First-principles data

Calculations on NaCa2Ta3O10 (space group P21) with r²SCAN yield a volume of 14 Å³ per atom.
With r²SCAN+rVV10, we obtain for NaLi₃Mg₄Sb₄ (space group P-43m) a volume of 25 Å³ per atom.
With r²SCAN, we obtain for LuCo₂Si₂ (space group I4/mmm) a volume of 14 Å³ per atom.
With r²SCAN+rVV10, we obtain for Hg₅Cd₁₂SnSe₆S₁₂ (space group Cm) a volume of 27 Å³ per atom.
Calculations on LaAlN₂ (space group I-42d) with r²SCAN+rVV10 yield a volume of 14 Å³ per atom.
With r²SCAN, we obtain for MgRh₂IrGaGe (space group Pnma) a volume of 14 Å³ per atom.
Calculations on (H₃O)PbFe₅(HSO₄)₆(SO₄)₆ (space group P1) with r²SCAN+U+rVV10 yield a volume of 12 Å³ per atom.
With r²SCAN, we obtain for Yb₂HfTa₂C₅ (space group P2/m) a volume of 13 Å³ per atom.
With r²SCAN, we obtain for MgCo₂Ge (space group Fm-3m) a volume of 12 Å³ per atom.
With r²SCAN, we obtain for Ir₄Hg₂Al₃ (space group I4/mmm) a volume of 15 Å³ per atom.
In experiments on Mg2As2O7 (C2/m), the volume is 11.77 Å³/atom (diffraction). Calculations on Mg₂As₂O₇ (magnesium diarsenate) (space group P2₁/c) with r²SCAN yield a volume of 12 Å³ per atom.
Calculations on CaMg3AlO4N (space group R3m) with r²SCAN yield a volume of 10 Å³ per atom.
In experiments on MgTe (P63mc), the volume is 33.00 Å³/atom (diffraction). Calculations on wurtzite magnesium telluride with HSE06+D3 yield a volume of 32 Å³ per atom.
With r²SCAN+rVV10, we obtain for Cs₅LaBi₄Te₁₀ (space group C2/m) a volume of 41 Å³ per atom.
With r²SCAN, we obtain for Mg₁₀Hg₂B₁₈O₃₉ (space group Cm) a volume of 9 Å³ per atom.
Calculations on TlBa₄In₃O₁₀ (space group Pma2) with r²SCAN yield a volume of 17 Å³ per atom.
Calculations on RhPtB₂ (space group C2/m) with r²SCAN yield a volume of 11 Å³ per atom.
Measurements on YSF (P63/mmc) find a volume of 19.75 Å³/atom (diffraction). Calculations on YSF (yttrium sulfofluoride) (space group P6₃/mmc) with r²SCAN+rVV10 yield a volume of 20 Å³ per atom.
Calculations on KBa11Mn23BP24 (space group Cm) with r²SCANh yield a volume of 22 Å³ per atom.
Calculations on Cu₁₂SnSi₅O₁₈ (space group P1) (without spin polarization) with B3LYP yield a volume of 14 Å³ per atom.
Calculations on MnNi₈Zn₃N₃ (space group P4/mmm) with r²SCAN yield a volume of 11 Å³ per atom.
With r²SCAN, we obtain for NiPtP4 (space group P21/c) a volume of 15 Å³ per atom.
With r²SCAN, we obtain for Ba₂Ni₂CuN₂ (space group Cmce) a volume of 20 Å³ per atom.
With r²SCAN, we obtain for Zr3CCl8 (space group Fmmm) a volume of 37 Å³ per atom.
Measurements on CaB6 (Pm-3m) find a volume of 10.17 Å³/atom (diffraction). Calculations on CaB₆ (calcium boride) (space group Pm-3m) (without spin polarization) with r²SCAN yield a volume of 10 Å³ per atom.
Calculations on Li₂Ni₂Ga₃ (space group Cmmm) with r²SCAN yield a volume of 13 Å³ per atom.
Experiment gives ZnAl2S4 (Fd-3m) a volume of 17.88 Å³/atom (diffraction). With r²SCAN, we obtain for alpha-zinc aluminum sulfide a volume of 18 Å³ per atom.
With r²SCAN+rVV10, we obtain for AgCd3Pd(PO4)3 (space group C2/c) a volume of 13 Å³ per atom.
With r²SCAN+rVV10, we obtain for Mn₃O₂(TeO₃)₂ (space group C2) a volume of 13 Å³ per atom.
Calculations on AgCu4ZnO8 (space group I-4m2) with r²SCAN yield a volume of 11 Å³ per atom.
With r²SCAN, we obtain for Mg₄TiGe₃As₈ (space group P-4) a volume of 25 Å³ per atom.
With r²SCAN, we obtain for Ba₂MgSnTe₄ (space group P2/m) a volume of 37 Å³ per atom.